First-principles data

Formula	Space group	Method	Remark	Spin magnetic moment of Ni [μB]	experimental value
double perovskite Ba₂NiWO₆	-	revTPSS	-	1.61	ordered moment = 2.3 μB (perovskite, for Ni, neutron diffraction)
Ni3V2O8	Cmce	BEEF-vdW	-	1.52	ordered moment = 2.28 μB (single crystal, for Ni, 0.1 K, single-crystal neutron diffraction)
Ni₃TeO₆	R3	rVV10	-	1.49	ordered moment = 2.03 μB (for Ni, neutron powder diffraction)
calcite-type NiCO₃	-	DFT (r2SCAN)	-	1.67	ordered moment = 1.9 μB (for Ni, at 4.5 K, by neutron diffraction, on a powder)
β-NiS	-	PBE+D3	D3 may have made this false	0.00	NiS (NiAs type, P63/mmc): ordered moment = 1.7 μB (for Ni, low-temperature phase, approximate)
trirutile-type NiTa₂O₆	-	B3LYP	-	1.70	ordered moment = 1.93 μB (for Ni, at 2 K, by neutron diffraction, on a powder)
hexagonal Ni₂P	-	r2SCAN+D3	-	0.00	-
BaNiF₄	Cmc2₁	HSEsol	-	1.73	ordered moment = 2 μB (for Ni, approximate; moments along b axis)
MgNi₃C	Pm3̄m	DFT-PBEsol	-	0.00	-
PrNi₅	P6/mmm	revPBE+D3	4f moments left out	0.37	-
pyrite-type NiSe₂	-	B3LYP	-	1.43	-
Ni₂TiAl	Fm3̄m	r2SCANh	-	0.21	-
LaNi₁₂B₆	Cmc2₁	r2SCAN+D3	-	0.00	-
CdCl2-type NiCl₂	-	r2SCAN+D3	-	1.59	ordered moment = 2.11 μB (for Ni)
vaesite (NiS₂)	-	MS2	-	1.36	ordered moment = 1.2 μB (pyrite, for Ni, antiferromagnetic moment)
monoclinic TaNi₃	-	optB86b-vdW	-	0.00	-